Calculated properties

With PBEsol, we obtain for Pd2Si (space group P31m, no. 157) a cell parameter a of 6.471 Å and a c lattice constant of 3.445 Å. With r²SCAN, we obtain for a neutral interstitial O atom in face-centered cubic Pt (27-atom cell, μ_i = μ_i(pure element)) (remark: doubtful) an E_form of 2.11 eV. As measured, AlN (F-43m) has a smallest direct gap of 5.93 eV (film, spectroscopic ellipsometry). Calculations on zincblende AlN with HSE06@PBE yield a computed lowest direct band-gap energy E_dir of 5.507 eV. With PBEsol, we obtain for GeSiO4(110) surface (space group I41md, no. 109) (slab thickness = 8.6 Å) a valence band maximum below the vacuum level of 8.48 eV. With PBEsol, we obtain for Zn replacing Al in AlBN2 (space group P3m1, no. 156) (1/9 substitution) (remark: doubtful: the moment doesn't fit the electron count, so bands are partly filled on this k-mesh) a total spin magnetic moment of the cell of 0.776 Bohr magnetons and a largest local magnetic moment (spin contribution) of 0.103 Bohr magnetons. With r²SCAN, we obtain for a neutral Si-site vacancy (next to 3 Si and 1 Sn) in SnSi3 (space group R3m, no. 160) (in the silicon-rich limit, using a cell of 28 atoms) an E_form of 2.31 eV. Calculations on Na4ZrSnSe6 (space group P1) with HSE06@PBE yield a computed bandgap of 1.34 eV. Calculations on Fe3Co(010) surface (space group Cmmm, no. 65) (slab thickness = 4.0 Å) with MACE-MPA-0 (machine-learned potential) yield a surface formation energy of 2.27 J/m^2. Calculations on InAu2Bi(11-20) surface (space group P-6m2, no. 187) (slab thickness = 6.6 Å) with r²SCAN yield a vacuum work function of 4.40 eV. Calculations on Al3InP4 (space group P-43m, no. 215) with WC (remark: doubtful: it includes the strain energy of another functional's geometry) yield an E_mix (ref. InP and AlP, both F-43m) of 8.826 meV per atom. Calculations on a neutral interstitial H atom in SiC7 (space group P-42m, no. 111) (biaxial ε_∥ = +0.8% on (001), 32 atoms/cell) with HSE06 yield a computed occupied-unoccupied gap of 1.490 eV, a total spin magnetic moment of the cell of 0.998 Bohr magnetons and a largest local magnetic moment (spin contribution) of 0.354 Bohr magnetons. With r²SCAN+SOC, we obtain for TaMo (space group Cmmm) a mean density of states in a window of roughly ±0.4 eV centred on E_F of 0.680 states/eV per atom. Experimentally, bulk MgTe (F-43m) has a band gap of 3.6 eV. Calculations on the (10-10) surface of NiAs-type MgTe (space group P63/mmc) (18.3 Å film) with HSEsol yield a computed lowest direct band-gap energy E_dir of 2.064 eV. Calculations on a film, in (100) orientation, of Y2Sc3N5 (≈10-Å-thick layer, film plane {211} in the underlying cubic frame, outermost Y exchanged for Lu) with PBEsol yield a mean nearest-neighbour (NN) spacing of 2.120 Å, a thickness t measured between outermost atomic centres of 8.075 Å and a nearest-neighbor distance between a substituted site and the rest of the film of 2.093 Å. Experimentally, the (110) surface of GaP (F-43m) has an ionisation energy of 6.01 eV ((110) face). With PBE, we obtain for zincblende GaP(110) surface (space group F-43m, no. 216) (slab thickness = 7.7 Å) a valence band maximum below the vacuum level of 5.41 eV. When bulk SiC (cubic, F-43m) is measured, the smallest direct gap is 6.0 eV (300 K). Calculations on 3C-SiC(110) surface (H-passivated thin film, t = 14.0 Å) with RPBE+D3 yield a computed lowest direct band-gap energy E_dir of 1.763 eV. With HSE06@PBE, we obtain for Cd4Se2STe (space group Pmm2) a computed bandgap of 1.00 eV. With LDA, we obtain for Ge replacing Ga (site 1 of 3) in ScGa3Al2N6 (space group P3m1, no. 156) (1/9 substitution) a cell parameter a of 3.170 Å, a c lattice constant of 15.60 Å, a mean distance between the dopant and its 4 nearest neighbours of 1.884 Å and a ΔV_atom/V_atom of 0.407 %. With LDA, we obtain for BaLaFe2O6 (space group Fm-3m, no. 225) a polycrystalline longitudinal sound velocity of 6.877 km s⁻¹, a transverse acoustic velocity v_T in polycrystalline form of 3.891 km s⁻¹ and an elastic Debye temperature θ_D of 579.3 K. With PW91, we obtain for Ge replacing Sn (site 1 of 2) in Ag5CuSn2 (space group Pmm2, no. 25) (Ge doping level: 12.5%) (remark: doubtful) a mean density of states in a window of roughly ±0.4 eV centred on E_F of 0.275 states/eV per atom. Experiment gives HfS2 (P-3m1) a band gap of 1.96 eV (indirect). With HSE06@PBE, we obtain for CdI2-type HfS2 a computed bandgap of 1.73 eV. With PBE, we obtain for TiTaC2 (space group R-3m, no. 166) (remark: doubtful: it includes the strain energy of another functional's geometry) an E_form of -0.86 eV/atom. With LDA, we obtain for the (11-20) surface of Pb2SSe (space group R-3m) (8.6 Å film) (remark: doubtful: it includes the strain energy of another functional's geometry) a surface formation energy of 0.44 J/m^2. Calculations on Pt replacing Rh in ThCr2Si2-type BaRh2As2 (Pt doping level: 25%) with PBEsol yield a mean density of states in a window of roughly ±0.4 eV centred on E_F of 0.701 states/eV per atom. In the lab, GaAlO3 (alloy, R-3c) shows a band gap of 6.45 eV (film, XPS energy-loss onset). With HSE06+D3(BJ), we obtain for a neutral O-site vacancy (next to 1 Al and 3 Ga) in GaAlO3 (space group Cm, no. 8) (periodic cell with 30 atoms) a computed widest gap in the density of states around E_F of 3.924 eV and a computed occupied-unoccupied gap of 3.924 eV. Calculations on GeSi3 (space group C2/m) with vdW-DF-cx yield a computed bandgap of 0.47 eV. Calculations on Na2MnTa3O8 (space group R3m, no. 160) with PET-OMat-S (machine-learned potential) yield a bulk modulus K of 114 GPa. Calculations on Li4BaP2 (space group I41/amd) with vdW-DF-cx yield a CBM effective mass of 0.62 m_e. When the (111) surface of Cu (Fm-3m) is measured, the work function is 4.85 eV ((111) face). With PBE, we obtain for fcc Cu(111) surface (slab thickness = 10.5 Å) a vacuum work function of 4.83 eV. With r²SCAN, we obtain for a neutral Al-on-Ti antisite in Ti2AlC MAX phase (space group P63/mmc) (32-atom cell, from the pure elements) an E_form of 1.86 eV. Calculations on GaAlN2(110) surface (space group P4/mmm, no. 123) (slab thickness = 6.2 Å) with PBE0@PBE yield a computed lowest direct band-gap energy E_dir of 3.181 eV. In experiments on the (110) surface of GaSb (F-43m), the ionisation energy is 4.76 eV (single crystal, (110) face, photoelectric threshold). Calculations on the (110) surface of zinc-blende GaSb (space group F-43m) (13.0 Å film) with PBE+D3(BJ) yield a valence band maximum below the vacuum level of 4.47 eV.